Zr2Co (space group I4/mcm) / B3LYP / lattice constant a 6.367 Å / lattice constant c 5.806 Å [experiment: a = 6.36, c = 5.514 Å (303 K, powder XRD)]
triclinic K₂Mn(SO₄)₂·2H₂O (space group P1̄) / PBE+D3 (remark: D3 may have made this false) / spin moment of Mn 4.17 μB
claudetite I (arsenious oxide) / vdW-DF2 / formation energy -1.29 eV/atom [experiment: formation enthalpy -654.8 kJ/mol (monoclinic (claudetite), 298 K)]
ZnCr2O4 (space group Fd-3m) / r2SCAN+rVV10 (remark: without LO-TO splitting) / highest zone-center phonon 694 cm-1 [experiment: highest zone-centre phonon 688 cm⁻¹ (cubic spinel, single crystal, 300 K, Raman scattering)]
B33 PdZr / vdW-DF3-opt2 / volume 18.8 Å³/atom
NaInO2 (space group R-3m), on the r2SCAN structure / PBE0 / computed band gap 4.30 eV [experiment: band gap 3.85 eV (powder, diffuse reflectance)]
ThSi2 (space group P6/mmm) / r2SCAN0 / formation energy -0.66 eV/atom [experiment: formation enthalpy -174.1 kJ/mol (hexagonal, 298 K)]
orthorhombic CsDyTe₃Zn (space group Cmcm) / BLYP / lattice constant a 4.565 Å / lattice constant b 17.819 Å / lattice constant c 12.054 Å [experiment: a = 4.384, b = 16.709, c = 11.619 Å (153 K, diffraction, on the paper's own axes)]
Zn4Si2O7(OH)2·H2O (space group Imm2) / B3LYP / bulk modulus 83 GPa [experiment: bulk modulus 74.2 GPa (hemimorphite, single crystal, 298 K, adiabatic, Hashin-Shtrikman average from single-crystal moduli, Brillouin spectroscopy)]
wurtzite zinc monoxide (space group P6₃mc) / B3LYP / lattice constant a 3.275 Å / lattice constant c 5.280 Å [experiment: a = 3.249, c = 5.207 Å (wurtzite, 300 K)]
spinel disodium molybdate / LAK / lattice constant a 9.027 Å [experiment: a = 9.109 Å (298 K, time-of-flight neutron powder diffraction)]
chalcopyrite zinc tin diphosphide / AM05 / volume 22.4 Å³/atom